Calculated properties

* rock-salt CaS [#225], (001) in-plane biaxial strain of -0.75%: PBE volume 23 Å³/atom [lab value: unstrained CaS (Fm-3m): volume 23.03 Å³/atom (diffraction)]
* K2As2SnS6 [P-3], +1.5% uniaxial strain along [11-20], other dimensions held: r2SCAN calculated E_gap 1.5 eV [lab value: K2As2SnS6 (P-3): optical gap 1.89 eV (at an unstated temperature, by diffuse reflectance, on a powder)]
* ZrHf3N2 [#38], at 15 GPa: PET-OMAD-S (machine-learned potential) volume 14 Å³/atom
* HgCdSeTe [#156]: PBE formation energy -0.4 eV/atom
* CdMn [#221]: MACE-MPA-0 (machine-learned potential) (remark: not the ground state) elastic stiffness coefficient c11 74.55 GPa, elastic stiffness coefficient c12 78.44 GPa, elastic stiffness coefficient c44 70.95 GPa
* ZnHgSeTe [#160]: HSE06 calculated E_gap 0.3 eV
* Pt2Sb3 [#194]: PBEsol (remark: doubtful) mean density of states in a window of roughly ±0.2 eV centred on E_F 0.593 states/eV per atom
* Cr3Te4 [#12], (010) in-plane biaxial strain of -2%: PET-OMat-S (machine-learned potential) volume 24 Å³/atom